Computed values

Ag5Pb2O6 (P-31m), -3.6% uniaxial strain along [0001]; vdW-DF-C09; cell volume per atom: 15.2 Å^3/atom [measured: unstrained Ag5Pb2O6 (P-31m): volume = 15.03 Å³/atom (diffraction)]
ordered NiGe₀.₅Si₀.₅ (P2₁, #4), +1.2% biaxial strain parallel to (001); DFT-PBEsol; cell volume per atom: 12.0 Å^3/atom
MgZnO2 (P3m1), -1.5% uniaxial strain along [1-100], other dimensions held; GW (G₀W₀@LDA); computed band-gap energy: 3.67 eV [measured: Mg0.5Zn0.5O (alloy): band gap = 4.5 eV (film)]
MgCdZnS₃ (P3m1, #156); DFT-PBE; bulk elastic modulus: 58 GPa
ordered W₀.₅Mo₀.₅O₃ (Pmc2₁, #26), uniaxial strain ε = +0.5% along [010]; rVV10; a-axis lattice constant: 3.742 angstrom; lattice parameter b: 3.895 angstrom; unit-cell parameter c: 14.16 angstrom; density: 6.049 g cm⁻³; mean nearest-neighbour distance: 1.790 angstrom; shortest Mo–X distance (X in the first shell): 1.686 angstrom
Cd2PI (R3m), +1.5% biaxial strain in the (0001) plane, other dimensions held; DFT-PBEsol; mean nearest-neighbour distance: 2.600 angstrom; shortest P–X distance (X in the first shell): 2.440 angstrom; distance from phosphorus to the furthest atom in its first coordination sphere: 2.546 angstrom
LiAg₇ (Fm3̄m, #225); GFN1-xTB (tight binding); polycrystalline longitudinal sound velocity: 3.795 km s⁻¹; transverse sound velocity vt of the polycrystalline aggregate: 1.595 km s⁻¹; θD from elastic constants: 203.4 K
K₃Sr (Pm3̄m, #221); MACE-MPA-0 (machine-learned potential); E_f: 0.10 eV atom⁻¹